{"formula": "Th3P4-type La₃S₄", "xc": "HSEsol", "single-crystal elastic constant C33 [GPa]": 128, "single-crystal elastic constant C44 [GPa]": 34.3, "single-crystal elastic constant C66 [GPa]": 34.3}
{"formula": "HoVO4", "sg": "I41/amd", "measured": "C33 310.5 GPa, C44 48.5 GPa, C66 16.07 GPa", "xc": "r²SCANh", "single-crystal elastic constant C33 [GPa]": 344, "single-crystal elastic constant C44 [GPa]": 52.4, "single-crystal elastic constant C66 [GPa]": 19.9}